PBE gives PbBi [P4/mmm, tetragonal] a cell volume per atom of 32.1 A^3/atom.

PBE predicts that zincblende GaP has a polycrystalline Poisson's ratio ν (Hill average) of 0.225, an empirically estimated Vickers hardness of 7.747 GPa, a polycrystalline P-wave velocity of 6.009 km/s, a transverse sound velocity v$_{t}$ of the polycrystalline aggregate of 3.578 km/s and a Debye temperature from elastic wave velocities of 428.4 K. As measured, GaP (F-43m) has a Poisson's ratio of 0.307 (zincblende), a Knoop hardness of 945 kgf/mm² (sphalerite, 25 g load), a longitudinal speed of sound of 6.32 km/s (298 K), a transverse speed of sound of 3.75 km/s and a Debye temperature of 446 K (sphalerite).

PBEsol gives CuCoAl2 [Fm-3m] a ρ of 6.048 g/cm³, a ⟨d$_{NN}$⟩ of 2.506 Å, a lattice parameter a of 5.787 Å and an average Cu-site bond length (8 nearest neighbors) of 2.506 Å.

revPBE predicts that NiAg [P$\bar{6}$m2, hexagonal] has a formation enthalpy of 0.32 eV per atom.

HSE06@PBE predicts that Cd3ZnS3Se [R3m] has a theoretical band-gap energy of 2.06 eV.

PBE gives RuRhAl$_{2}$ [Pm, monoclinic] a theoretical band-gap energy of 0.00 eV.

PBEsol predicts that LaHfNO$_{2}$ [Pmma, orthorhombic] (under 9 GPa pressure) has an electron effective mass of 0.49 m_e.

PBEsol gives CsRbCl$_{2}$ [P$\bar{3}$m1, trigonal] (ε$_{biax}$ = +3% in the (0001) plane) a cell volume per atom of 39.4 A^3/atom.

r²SCAN predicts that PtAuGe$_{2}$ [Pnnm, orthorhombic] has a density of states within about 0.2 eV of the Fermi energy of 0.340 states/eV per atom.

HSE06@PBE predicts that cubic perovskite PbSnO$_{3}$ [Pm$\bar{3}$m, cubic] (remark: doubtful: the step to a band edge, which was taken from another method's bands, may not hold here) has a theoretical band-gap energy of 3.02 eV. Experiment gives PbSnO3 (Fd-3m) a band gap of 2.8 eV (powder, UV-vis diffuse reflectance).

HSE06 gives YGa$_{2}$N$_{3}$ [Cmcm, orthorhombic] a theoretical lowest direct bandgap of 1.734 eV.

MS2 gives hexagonal MnSb (ferromagnetic) (remark: doubtful: it includes the strain energy of another functional's geometry) a formation enthalpy of -0.14 eV per atom. As measured, MnSb (hexagonal, P63/mmc) has a formation enthalpy of -27.2 kJ/mol (298 K).

RPBE predicts that MnPtPdNi [Pmmm, orthorhombic] has a theoretical band-gap energy of 0.00 eV.

PBEsol predicts that chalcopyrite MgSnAs2 [I-42d] has a cell volume per atom of 27.5 A^3/atom.

PET-OMat-S (machine-learned potential) predicts that L12 FeAu$_{3}$ (remark: not the ground state) has a lowest zone-center optical phonon frequency (negative if imaginary) of 66.10 cm^-1.

r2SCAN+D3(BJ) predicts that ZnTe [F-43m] (-1% biaxial strain in the (001) plane) has a cell volume per atom of 27.5 A^3/atom. In the lab, unstrained ZnTe (F-43m) shows a volume of 28.08 Å³/atom (diffraction).

WC gives CoFe [Cmm2, orthorhombic] (ε$_{biax}$ = +4.5% in the (010) plane) a magnetic moment of 2.18 μB per atom. Experiment gives unstrained CoFe (CsCl type (B2), Pm-3m) a saturation moment per atom of 2.35 μB (atomically ordered).

PBEsol predicts that HfNiGe2 [Pmn21] has a cell volume per atom of 15.6 A^3/atom.

PBE predicts that Cd7Pb [P4/mmm] has a cell volume per atom of 24.5 A^3/atom.

PBE+D3(BJ) predicts that Ta$_{3}$SeI$_{7}$ [P6$_{3}$mc, hexagonal] (under 4 GPa pressure) has a lowest zone-center optical phonon frequency (negative if imaginary) of 28.85 cm^-1.

PET-OMat-S (machine-learned potential) gives Ni2AgSn [Fm-3m] (+2.4% biaxial strain in the (110) plane) a strain energy per atom of 9.768 meV/atom and a ⟨σ$_{∥}$⟩ (tension positive) of 4.146 GPa.

HSE06 predicts that InGaZnO4 [R3m] has a theoretical lowest direct bandgap of 2.966 eV. Measurements on InGaZnO4 (R-3m) find a band gap of 3.5 eV (single crystal).

RPBE+D3 gives SiCO$_{4}$ [P2$_{1}$, monoclinic] (remark: doubtful: it includes the strain energy of another functional's geometry) a formation enthalpy of -1.61 eV per atom.

r²SCAN gives CuNbO$_{3}$ [R$\bar{3}$c, rhombohedral] (remark: doubtful) a harmonic mean of the directional hole effective masses of 2.148 m_e.